{"formula": "rock-salt LaN", "sg": "Fm-3m", "case": "+1.5% shear strain between [110] and [001]", "xc": "HSEsol", "calculated smallest valence-to-conduction band gap at the same k-point [eV]": 0.724}
{"formula": "rhombohedral PbSi5N8", "sg": "R-3m", "case": "+4.5% biaxial strain in the (0001) plane, other dimensions held", "xc": "DFT (PBEsol)", "calculated smallest valence-to-conduction band gap at the same k-point [eV]": 0.778}
{"formula": "FePb2TaO6", "sg": "C2/m", "xc": "mBJ", "remark": "doubtful", "m_e* [mₑ]": 1.28}
{"formula": "orthorhombic ordered Hf0.5Zr0.5O2", "sg": "Pmmn", "xc": "DFT-LDA", "lattice constant a [angstrom]": 3.547, "cell length b [angstrom]": 3.547, "cell parameter along the c axis [angstrom]": 10.19, "volumetric mass density [g/cm^3]": 8.641, "mean nearest-neighbour distance [angstrom]": 2.065}
{"formula": "rhombohedral scandium cadmium indium oxide (ScCdInO4)", "sg": "R3m", "case": "at 5 GPa", "xc": "DFT (PBEsol)", "remark": "without LO-TO splitting", "top zone-centre optical mode [1/cm]": 607}
{"formula": "monoclinic intermetallic CoAu2AgSn4", "sg": "P2/m", "case": "-0.5% uniaxial strain along [010]", "xc": "DFT (PBEsol)", "average DOS within approximately ±0.2 eV of the Fermi level [states/eV per atom]": 0.532, "degree of spin polarisation around E_F [%]": -7.22, "largest local magnetic moment (spin contribution) [Bohr magnetons]": 0.329, "E(ε) − E(0) [meV atom⁻¹]": 0.112, "uniaxial stress σ (positive in tension) [GPa]": -0.349}
{"formula": "hexagonal titanium molybdenum telluride (TiMoTe4)", "sg": "P-6m2", "case": "+1% uniaxial strain along [1-100]", "xc": "DFT-LDA", "average DOS within approximately ±0.2 eV of the Fermi level [states/eV per atom]": 0.339}
{"formula": "VWO5", "sg": "I4mm", "case": "on the lattice of HfWO5", "xc": "revPBE", "net spin moment [Bohr magnetons per atom]": 0.14}
{"formula": "In2PAs", "sg": "R3m", "case": "+1% uniaxial strain along [11-20]", "xc": "DFT (PBEsol)", "E(ε) − E(0) [meV atom⁻¹]": 0.618, "uniaxial stress σ (positive in tension) [GPa]": 0.765}
{"formula": "Sn2S3Se", "case": "sheet, +3% biaxial strain in its plane", "xc": "DFT-LDA", "remark": "doubtful", "ionization potential [eV]": 6.66}
{"formula": "PtCd2Zn", "sg": "P4/mmm", "case": "+2% uniaxial strain along [001], other dimensions held", "xc": "optB88-vdW", "average DOS within approximately ±0.2 eV of the Fermi level [states/eV per atom]": 0.376, "average electron speed at the Fermi level [10⁵ m/s]": 9.351, "uniaxial stress σ (positive in tension) [GPa]": 2.724}
{"formula": "tetragonal strontium yttrium gallium oxide (SrYGaO4)", "sg": "I4mm", "case": "at 12 GPa", "xc": "HSE06@PBE", "calculated smallest valence-to-conduction band gap at the same k-point [eV]": 6.011}
{"formula": "rhombohedral intermetallic Ni4AuCuSn2", "sg": "R-3m", "case": "-0.75% uniaxial strain along [11-20]", "xc": "DFT-LDA", "cell volume per atom [Å3/atom]": 13.2}
{"formula": "monoclinic GeTe3O", "sg": "Cm", "xc": "rev-vdW-DF2", "cell volume per atom [Å3/atom]": 27.1}
{"formula": "vacancy-ordered double perovskite Rb2SnCl6", "sg": "Fm-3m", "xc": "SevenNet-0 (machine-learned potential)", "enthalpy of formation [eV atom⁻¹]": -1.58, "experiment": "formation enthalpy -1529 kJ/mol, or -1.761 eV/atom (powder, 298 K, solution calorimetry)"}
{"formula": "HfZrSe2Te2", "sg": "Pm", "xc": "DFT-LDA", "cell volume per atom [Å3/atom]": 25.8}